Calculated properties

ordered Hf0.5Ti0.5O2 [I-4m2], -1% uniaxial strain parallel to [001] by GGA-PBE → mean atomic volume 12.9 A^3/atom
IrMn [P4/mmm], +3% uniaxial strain parallel to [110] by MACE-MPA-0 (machine-learned potential) (remark: doubtful: it relaxed to a cell whose proportions differ from the given one's by over 8%) → mean atomic volume 13.9 A^3/atom; vs experiment: unstrained IrMn (P4/mmm): volume = 13.53 Å³/atom (diffraction)
Cu2CdSnTe4 [I-42m] by GGA-PBEsol → mean atomic volume 29.5 A^3/atom
GaAlO3 [P21], -0.75% uniaxial strain parallel to [100] by GGA-PBE → mean atomic volume 14.1 A^3/atom